Nb<sub>4</sub>Ru (space group R-3m, rhombohedral); PBEsol; volume per atom: 16.6 A^3/atom
SnSi4Ge2C (space group Pm), -1% biaxial strain in the (001) plane; LDA; volume per atom: 18.5 A^3/atom
Ag<sub>5</sub>Sn (space group C2, monoclinic); HSE06; volume per atom: 18.6 A^3/atom
SrGaN (space group P4/nmm, tetragonal), uniaxial strain ε = -3% along [100]; optB88-vdW; volume per atom: 18.9 A^3/atom
Rb<sub>2</sub>PbSb<sub>2</sub> (space group Ibam, orthorhombic); r2SCAN; volume per atom: 45.4 A^3/atom
In<sub>2</sub>Al<sub>3</sub>As<sub>3</sub>Sb<sub>2</sub> (space group Imm2, orthorhombic); PET-OMat-S (machine-learned potential); volume per atom: 28.4 A^3/atom
CaLaN4 (space group C2); r2SCAN+SOC; volume per atom: 13.9 A^3/atom
Zr<sub>4</sub>Bi<sub>3</sub>AsSe<sub>4</sub> (space group Cm, monoclinic); PET-OMAD-S (machine-learned potential); volume per atom: 23.0 A^3/atom
SrLa<sub>2</sub>HfO<sub>6</sub> (space group R3, rhombohedral); HISS; volume per atom: 15.8 A^3/atom
Ti<sub>3</sub>Se (space group R-3c, rhombohedral); PBEsol; volume per atom: 18.1 A^3/atom
Cd<sub>2</sub>Ga<sub>2</sub>O<sub>5</sub> (space group R3m, rhombohedral); PBEsol; volume per atom: 12.6 A^3/atom
Cs<sub>2</sub>Be<sub>2</sub>Br<sub>3</sub>Cl<sub>3</sub> (space group P1, triclinic); optPBE-vdW; volume per atom: 31.5 A^3/atom
ZnGa2S2Te2 (space group C2); LDA; volume per atom: 24.5 A^3/atom
V<sub>2</sub>O<sub>5</sub> (vanadium pentoxide) (space group P-1, triclinic), uniaxial strain ε = -1% along [100]; rVV10; volume per atom: 13.1 A^3/atom; vs measured: unstrained V2O5 (Pmmn): volume 12.65 Å³/atom (diffraction)
Ti<sub>3</sub>Ni<sub>2</sub>PdGe<sub>3</sub> (space group Amm2, orthorhombic); PET-OMat-S (machine-learned potential); volume per atom: 14.6 A^3/atom
MoN (molybdenum mononitride) (space group P6<sub>3</sub>/mmc, hexagonal), under biaxial strain of -1.2% in the (10-10) plane; PBEsol; volume per atom: 9.7 A^3/atom; vs measured: unstrained MoN (P63mc): volume 10.01 Å³/atom (diffraction)
GeO<sub>2</sub> (germanium dioxide) (space group Ima2, orthorhombic), uniaxial strain ε = -2% along [100]; PBEsol; volume per atom: 19.4 A^3/atom; vs measured: unstrained GeO2 (P42/mnm): volume 9.20 Å³/atom (diffraction)
BaNiSn<sub>3</sub> (space group I4mm, tetragonal), under biaxial strain of +1% in the (001) plane; r2SCAN; volume per atom: 25.9 A^3/atom
NaGaIn<sub>2</sub>F<sub>6</sub> (space group R-3m, rhombohedral); PBEsol; volume per atom: 14.8 A^3/atom
SiS2 (space group P3221), at 1.5 GPa; PET-OMAD-S (machine-learned potential); volume per atom: 20.2 A^3/atom; vs measured: SiS2 (I-42d) at ambient pressure: volume 21.34 Å³/atom (diffraction)
In<sub>2</sub>P<sub>2</sub>S<sub>2</sub>Te<sub>5</sub>Se (space group P1, triclinic), uniaxial strain ε = +1% along [010]; PBEsol; volume per atom: 30.5 A^3/atom
CdHgTe<sub>2</sub> (space group P3m1, trigonal); Stillinger-Weber (force field); volume per atom: 33.8 A^3/atom
HfWGa4 (space group F-43m); HSE06; volume per atom: 15.7 A^3/atom
B2NP (space group P3m1); MACE-MPA-0 (machine-learned potential); volume per atom: 9.1 A^3/atom
Y3AlSb4 (space group R3m); MS-PBEl; volume per atom: 39.1 A^3/atom
Ag4SiGeTe6 (space group Cm); PBEsol; volume per atom: 29.9 A^3/atom
TaPd<sub>5</sub> (space group Cmmm, orthorhombic); r2SCAN+D3(BJ)+SOC; volume per atom: 14.9 A^3/atom
HfAuNiZn (space group F-43m, cubic); r2SCAN; volume per atom: 15.6 A^3/atom
InS (indium monosulfide) (space group C2/m, monoclinic); MACE-MPA-0+D3(BJ) (machine-learned potential); volume per atom: 26.5 A^3/atom; vs measured: InS (Pnnm): volume 23.29 Å³/atom (diffraction)
Sr<sub>2</sub>ZrTiO<sub>6</sub> (space group C2/m, monoclinic), under biaxial strain of +0.8% in the (001) plane; r2SCAN+D3(BJ)-ATM; volume per atom: 13.0 A^3/atom
HfSnO<sub>4</sub> (space group Cmmm, orthorhombic), at a pressure of 7.5 GPa; LDA; volume per atom: 11.6 A^3/atom
HfOsP (space group P-62m, hexagonal); PBEsol; volume per atom: 14.8 A^3/atom